Calculated properties

1. NiB2O4 (space group C2/c), spins up-up-down-down: DFT (PBEsol) total magnetic moment per atom 0.00 μB/atom
2. FeGe2Sc2Zn4 (space group No. 139), spins alternating (110) planes: DFT (r2SCAN) total magnetic moment per atom 0.00 μB/atom
3. L10 NiFe (space group P4/mmm): M06-SX total magnetic moment per atom 1.88 μB/atom [experiment: NiFe (alloy, Fm-3m): saturation moment per atom 1.64 μB (magnetic induction)]
4. MoNbSe8Ti2 (space group No. 8), +1% biaxial strain in the (100) plane: rVV10 total magnetic moment per atom 0.08 μB/atom
5. Ag2CoGeSe4 (space group No. 31): hybrid DFT (HSE06) (remark: not the ground state) total magnetic moment per atom 0.38 μB/atom
6. Au2LiP2Sm (space group No. 164): BEEF-vdW total magnetic moment per atom 0.90 μB/atom
7. EuGeLi2S4 (space group No. 121): DFT (r2SCAN) total magnetic moment per atom 0.88 μB/atom
8. VMoS2Te2 (space group R3m): r²SCAN+D3(BJ) total magnetic moment per atom 0.16 μB/atom
9. Au2CoCuSn2 (space group No. 12): SOGGA total magnetic moment per atom 0.00 μB/atom
10. Co2GePdSi2 (space group No. 123), at 6 GPa: DFT (PBEsol) total magnetic moment per atom 0.16 μB/atom
11. Ru2Co11NiZn2 (space group I4/mmm): DFT (PBEsol) total magnetic moment per atom 0.75 μB/atom
12. FeI4 (space group No. 121): DFT (LDA) total magnetic moment per atom 0.80 μB/atom